At the PET-MAD-S 1.6+D3(BJ) (machine-learned potential) level, MgZnO2 [P4/mmm] shows a mean lattice thermal conductivity at 300 K of 19.65 W/(m K), a lattice thermal conductivity across the c axis at 300 K of 21.11 W/(m K), a lattice thermal conductivity along the c axis at 300 K of 16.71 W/(m K) and a mean lattice thermal conductivity at 300 K with a single isotope of each element of 20.30 W/(m K).
Experimentally, SnAu (P63/mmc) at ambient pressure has a volume of 22.35 Å³/atom (diffraction). At the PBEsol+D3(BJ) level, δ-SnAu (6 GPa) shows a volume of 21 Å³ per atom.
At the DFT (PBEsol) level, trigonal lithium metaniobate (16 GPa) (remark: doubtful) shows a hole mass (harmonic mean over directions) of 1.555 m_e.
In the lab, ScAg (Pm-3m) shows a volume of 19.86 Å³/atom (diffraction). According to DFT (PBEsol), B2 ScAg [Pm-3m] has a volume of 19 Å³ per atom.
At the DFT (PBEsol) level, NiAl [P-6m2] (on the lattice of AgAl) shows a magnetic moment of 0.0 μB per atom.
In the lab, Ti (P63/mmc) at ambient pressure shows a volume of 17.66 Å³/atom (diffraction). At the DFT (PBEsol) level, α-titanium [P6₃/mmc, hexagonal] (6 GPa) shows a volume of 16 Å³ per atom.
At the DFT (PBE) level, AlB₂N₂P [I4̄m2, tetragonal] shows a hole mass (harmonic mean over directions) of 0.383 m_e.
At the PET-OMAD-S (machine-learned potential) level, SnSi₇ [P4̄m2, tetragonal] shows a shear modulus (Hill average) of 39.81 GPa, a Young's modulus (Hill average) of 102.2 GPa, an elastic constant C11 of 140.9 GPa, an elastic constant C12 of 38.15 GPa, an elastic constant C13 of 58.96 GPa and an elastic constant C33 of 116.6 GPa.
In the lab, ZnTe (F-43m) shows a band gap of 2.25 eV (zinc blende). According to PBE+D3, zinc telluride (ZnTe) [F4̄3m, cubic] has a calculated smallest direct gap of 1.242 eV.
Experimentally, Rb2SnCl6 (Fm-3m) has a volume of 28.94 Å³/atom (diffraction). According to SCAN, vacancy-ordered double perovskite Rb2SnCl6 [Fm-3m] has a volume of 29 Å³ per atom.
At the DFT (PBEsol) level, ZrMoN₂ [P4/nmm, tetragonal] shows a density of states within about 0.2 eV of the Fermi level of 0.627 states/eV per atom.
According to PET-OMAD-S (machine-learned potential), SnSi5 [I-4m2] (remark: without LO-TO splitting) has a highest zone-center phonon of 472 cm⁻¹.
According to DFT (PBEsol), Si2GeC [P-4m2] has a volume of 15 Å³ per atom.
According to PBEsol on HSE06 bands + SOC, AlGa₂N₃ [I4̄m2, tetragonal] (+1% (001) biaxial strain) has an electron mobility at 300 K (mean over directions) of 1264 cm²/(V s), an electron mobility at 300 K (in the strained plane, on average) of 1261 cm²/(V s), an electron mobility at 300 K (normal to the strained plane) of 1271 cm²/(V s), a hole mobility at 300 K (mean over directions) of 52.23 cm²/(V s), a hole mobility at 300 K (in the strained plane, on average) of 51.96 cm²/(V s) and a hole mobility at 300 K (normal to the strained plane) of 52.77 cm²/(V s).
According to DFT (PBEsol), AgYO₂ [P6₃/mmc, hexagonal] has an elastic constant C33 of 268.4 GPa, an elastic constant C44 of 9.98 GPa and a Poisson's ratio (Hill average) of 0.379.
When unstrained TiCoSb (half-Heusler, F-43m) is measured, the highest zone-centre phonon is 264 cm⁻¹ (300 K, Raman spectroscopy). At the DFT (PBEsol) level, half-Heusler titanium cobalt antimonide (-1.2% (001) biaxial strain) (remark: without LO-TO splitting) shows a highest zone-center phonon of 275 cm⁻¹.
According to PET-MAD-S 1.6 (machine-learned potential), rocksalt hafnium(IV) carbide (remark: without LO-TO splitting) has a highest zone-center phonon of 411 cm⁻¹.
When unstrained Si (Fd-3m) is measured, the shear modulus is 66.2 GPa. When unstrained Si (phase not stated) is measured, the Young's modulus is 165 GPa (melt-infiltrated phase in composite matrix, nanoindentation). At the DFT (PBEsol) level, hexagonal diamond elemental silicon (+1% (0001) biaxial strain) shows a shear modulus (Hill average) of 60.19 GPa, a Young's modulus (Hill average) of 146.8 GPa, an elastic constant C11 of 177.0 GPa, an elastic constant C12 of 47.30 GPa and an elastic constant C13 of 32.95 GPa.
According to r2SCAN meta-GGA, GaAu₂Hf [Fm3̄m, cubic] has a density of states within about 0.2 eV of the Fermi level of 0.306 states/eV per atom and a mean Fermi velocity of 8.658 10⁵ m/s.
In the lab, unstrained AlN (2H, P63mc) shows a band gap of 6.2 eV (direct). According to DFT (PBEsol), w-aluminium nitride (+3% strain applied along the [11̄00] axis) has a calculated smallest direct gap of 3.875 eV.
In the lab, NbSiAs (P4/nmm) shows a resistivity of 410 μΩ cm (300 K). According to DFT (PBEsol), NbSiAs [P4/nmm, tetragonal] (remark: doubtful) has a phonon-limited resistivity at 300 K of 39 μΩ cm.
At the DFT (PBEsol) level, BaLiAs [P6̄m2, hexagonal] shows a hole mass (harmonic mean over directions) of 0.131 m_e.
As measured, Cd2CaSb2 (P-3m1) has a volume of 28.44 Å³/atom (diffraction). At the PET-OMAD-S (machine-learned potential) level, Cd₂CaSb₂ [P3̄m1, trigonal] shows a volume of 28 Å³ per atom.
In experiments on HgK4P2 (R-3m), the volume is 35.78 Å³/atom (diffraction). According to DFT (PBE), HgK₄P₂ [R3̄m, rhombohedral] has a volume of 36 Å³ per atom.